DFT results

We ran HSE on SrSiF$_{6}$ (space group R-3m, no. 166) and found that its volume per atom is 11.9 A^3/atom.
When TiTa2Ir5 (space group P4/mmm) is calculated with GGA-PBE, the volume per atom is 15.4 A^3/atom.
We ran r²SCAN on Zr$_{2}$Ti$_{3}$Si$_{4}$ (space group P4$_{1}$2$_{1}$2, no. 92) and found that its volume per atom is 16.2 A^3/atom.
When YFe$_{2}$H$_{6}$ (space group P4/nmm, no. 129) is calculated with r²SCAN, the volume per atom is 7.9 A^3/atom.
We ran r²SCAN+U on ErCrO4 (space group I41/a) and found that its volume per atom is 11.4 A^3/atom. In experiments on ErCrO4 (I41/amd), the volume is 12.89 Å³/atom (diffraction).
When IrPt$_{2}$B$_{2}$ (space group R-3m, no. 166) is calculated with LDA, the volume per atom is 11.7 A^3/atom.
When Cs$_{2}$Co$_{2}$O$_{5}$ (space group R-3c, no. 167) is calculated with r²SCAN, the volume per atom is 22.1 A^3/atom.
We ran r²SCAN on ScRu2P2 (space group I4/mmm) and found that its volume per atom is 14.7 A^3/atom.
We ran r²SCAN on CsTl$_{2}$LuF$_{6}$ (space group R3, no. 146) and found that its volume per atom is 21.0 A^3/atom.
When NiMnUO6 (space group P312) is calculated with r²SCAN+U, the volume per atom is 11.0 A^3/atom.
When LiZrRhPb (space group F-43m, no. 216) is calculated with r²SCAN, the volume per atom is 18.5 A^3/atom.
We ran r²SCAN on Rb$_{2}$TiF$_{6}$ (space group P6$_{3}$mc, no. 186) and found that its volume per atom is 16.7 A^3/atom.
When KNiO$_{2}$ (space group C2/m, no. 12) is calculated with r²SCAN+U, the volume per atom is 11.8 A^3/atom.
When CaMn2Sb2 (space group P-3m1) is calculated with r²SCAN, the volume per atom is 26.4 A^3/atom.
When ZrAu2Zn (space group Fm-3m) is calculated with GGA-PBE, the volume per atom is 18.2 A^3/atom.
We ran r²SCAN+rVV10 on PdS2 (space group C2/m) and found that its volume per atom is 18.4 A^3/atom. As measured, PdS2 (Pbca) has a volume of 18.99 Å³/atom (diffraction).